Simulation summary

crystal	space group	case	method	remark	result	expt.
Mo3Te8V	P-6m2	-	PBE	-	maximum atom-resolved spin moment 0.883 Bohr magnetons	-
BiKO6Ti2	P4/mmm	-	r²SCAN	-	CBM effective mass 0.75 m_0	-
Pb3ZrSn2O9	P-3m1	-	r²SCAN+rVV10	-	CBM effective mass 0.31 m_0	-
Al2As2In2PSb	P1	P1 order with 56% unlike pairs	PET-OMAD-S+D3(BJ) (machine-learned potential)	-	ΔE_f -0.18 eV per atom	-
Cs2F6Sn	Fm-3m	-	LDA	-	frequency of the lowest Γ-point optical mode (negative values denote imaginary frequencies) 71.72 cm⁻¹	-
AlBN2	R3	-	r²SCAN+D4	-	calculated electronic band gap 2.60 eV	-
BrGe2N	-	freestanding sheet	r²SCAN	-	E_vac − E_CBM 4.18 eV	-
Bi2Sn2O7	Fd-3m	on the lattice of Bi2Ru2O7	LAK	-	harmonic mean of the directional hole effective masses 3.165 m_0	-
Ni3Fe	I4/mmm	-	LAK	-	electronic density of states near the Fermi level (within about 0.2 eV) 0.745 states/eV per atom; average Fermi velocity 3.104 10⁵ m/s; spin polarisation in the vicinity of the Fermi level -66.79 %; maximum atom-resolved spin moment 3.138 Bohr magnetons	Ni3Fe (Pm-3m): ordered moment = 3 μB (for Fe, ordered alloy, approximate value, neutron scattering)
B20 NiSi	-	+2.4% uniaxial strain along [111]	MACE-MPA-0 (machine-learned potential)	-	strain energy 3.441 meV/atom; tension-positive uniaxial stress 4.021 GPa	-
CrMo6N8W	Pm	-2% biaxial strain in the (001) plane	LDA	-	largest N–ligand distance in the first coordination shell 2.196 Å; ε_⊥ (normal to the (001) plane) 1.144 %	-
PtS2	P-3m1	+3% uniaxial strain along [1-100], other dimensions held	MACE-MPA-0+D3(BJ) (machine-learned potential)	doubtful: it relaxed to a cell whose proportions differ from the given one's by over 8%; without LO-TO splitting	highest optical phonon frequency at Γ 316 cm⁻¹	PtS2 (P-3m1): highest zone-centre phonon = 343 cm⁻¹ (film, Raman)
NaPb	R-3m	-	optB88-vdW	-	electronic density of states near the Fermi level (within about 0.2 eV) 0.627 states/eV per atom; average Fermi velocity 7.266 10⁵ m/s	-
Cd4S2SeTe	P4mm	-	optB88-vdW	-	cell volume per atom 25.3 Å3/atom	-
HfO6Sn3	P4/mmm	-	SevenNet-0 (machine-learned potential)	-	cell volume per atom 14.1 Å3/atom	-
N2OZr2	I4/mmm	at 3 GPa	HSE06@PBE	-	calculated lowest direct bandgap 3.334 eV	-
FeCo3Pt2	P3m1	-	PET-OMat-S (machine-learned potential)	-	frequency of the lowest Γ-point optical mode (negative values denote imaginary frequencies) 17.21 cm⁻¹	-
AlBiO3	R3m	-	PBE	-	ΔE_f -2.03 eV per atom	-
ReS4Ta	P-6m2	-	PBE+D3(BJ)	-	net spin moment 0.04 μB per atom	-
CdHgSSe	P3m1	-	PBEsol	-	cell volume per atom 26.9 Å3/atom	-
elpasolite Cs2LiLaCl6	Fm-3m	+2.25% shear strain between [001] and [110]	vdW-DF-cx	-	strain energy 0.536 meV/atom; tangential stress 0.250 GPa	-
spinel Cr2MgO4	-	-	PBE+U	not the ground state	net spin moment 0.86 μB per atom	-
Cs4Mn3ZnF12	R-3m	-	PBE+U	-	maximum atom-resolved spin moment 4.670 Bohr magnetons	-
AlCHfNb	P3m1	-	SevenNet-l3i5 (machine-learned potential)	-	cell volume per atom 15.7 Å3/atom	-
chalcopyrite CuGaTe2	-	-	PBEsol	-	cell volume per atom 26.8 Å3/atom	-
HfS7SeSn3	-	freestanding sheet	HSE03	-	calculated lowest direct bandgap 1.279 eV	-
CoFe2O4	Fd-3m	-1% biaxial strain in the (001) plane	PBE+U	-	maximum atom-resolved spin moment 4.331 Bohr magnetons	-
O8Ti3Zr	P2	at 5 GPa	rigid-ion Morse (force field)	-	cell volume per atom 10.7 Å3/atom	-
Ag3Sn2Ta3	P4mm	-	PET-OMat-S (machine-learned potential)	-	cell volume per atom 19.1 Å3/atom	-
bcc Sb	-	-	PBE	-	ρ 7.460 g/cc; average nearest-neighbor distance 3.277 Å; a 3.785 Å; Sb-site bond length averaged over the 8 nearest neighbours 3.277 Å	Sb (antimony, A7 (arsenic type), R-3m): density = 6.7 g/cm³
O6Pb2SnZr	Amm2	-0.75% biaxial strain in the (100) plane	PBEsol	-	a 4.149 Å; lattice constant b 8.148 Å; unit-cell parameter c 8.241 Å; ρ 8.587 g/cc; average nearest-neighbor distance 2.131 Å; min. O–1NN distance 1.991 Å	-
Al2AsP	R3m	-	PET-OMAD-S+D3(BJ) (machine-learned potential)	without LO-TO splitting	highest optical phonon frequency at Γ 427 cm⁻¹	-